{"compound": "BaSrHf2O6", "space_group": "P4/mmm", "system": "+2% uniaxial strain along [010]", "method": "SevenNet-0 (machine-learned potential)", "V/N [Å^3/atom]": 15}
{"compound": "Pt3Zn3Ge2", "space_group": "Pm", "system": "-0.8% (001) biaxial strain", "method": "DFT-PBEsol", "V/N [Å^3/atom]": 16}
{"compound": "olivine LiMnPO4", "system": "-3% axial strain in the [001] direction", "method": "PET-OMat-S (machine-learned potential)", "remark": "not the ground state", "V/N [Å^3/atom]": 11, "measured": "unstrained LiMnPO4 (Pnma): volume = 10.81 Å³/atom (diffraction)"}
{"compound": "VReIr6", "space_group": "P-6m2", "method": "DFT-PBE", "V/N [Å^3/atom]": 14}